Computed values

formula, symmetry, case, functional, remark, result, measured
MnTi2SnO6, R3, -, GGA-PBEsol, -, lattice constant a 5.237 Å; lattice constant c 14.65 Å; density 5.231 g/cm³; mean distance to the nearest neighbour 1.960 Å; shortest distance from Sn to its first shell of neighbours 2.359 Å; longest distance from Sn to its first shell of neighbours 2.494 Å, -
TiMoN2, P-6m2, -1.5% isotropic strain within the (0001) plane, GGA-PBEsol, -, "density of states within about 0.2 eV of the Fermi level 0.541 states/eV per atom; energy relative to the unstrained cell 5.956 meV/atom; mean in-plane stress, positive in tension -6.275 GPa", -
ScAlTa2O8, Imm2, -, LDA, doubtful: it includes the strain energy of another functional's geometry, energy of formation -3.36 eV/atom, -
Cu, Fm-3m, -, vdW-DF, -, density of states at the Fermi level 0.299 states/eV per atom; mean Fermi velocity 11.35 10⁵ m/s; elastic constant C11 139.0 GPa; elastic constant C12 120.0 GPa; elastic constant C44 68.88 GPa, "C11 = 170 GPa (fcc), C12 = 122 GPa, C44 = 75 GPa (single crystal, 300 K)"
InGaN2, P-4m2, -1% isotropic strain within the (001) plane, GGA-PBEsol, -, "energy relative to the unstrained cell 1.834 meV/atom; mean in-plane stress, positive in tension -2.046 GPa", -
HfZrSe6, -, "two-dimensional (2D) nanosheet, in-plane εxx = εyy = +1%", GGA-PBE, doubtful, ionization energy 5.18 eV, -
ScBi2GaO6, R-3, -, HSE, -, calculated smallest direct gap 3.970 eV, -
ScTiN2, P4/mmm, at p = 15 GPa, r²SCAN, without LO-TO splitting, top optical phonon 652 cm-1, -
PdNi3Ge2Si2, Pm, -, GGA-PBE, -, energy of formation -0.37 eV/atom, -
CdBiO2Cl, Cmcm, -, r2SCAN+rVV10, -, calculated smallest direct gap 2.122 eV, -
copper aluminum ditelluride, P3m1, +0.5% isotropic strain within the (0001) plane, B3PW91, -, calculated band gap 0.00 eV, unstrained CuAlTe2 (I-42d): band gap = 2.06 eV (approximate)
Zn3SO2, Cmc21, "under biaxial strain of +1.5% in the (001) plane, other dimensions fixed", GGA-PBE, -, "hole mass (harmonic mean over directions) 0.413 m_e; energy relative to the unstrained cell 4.490 meV/atom; mean in-plane stress, positive in tension 3.359 GPa", -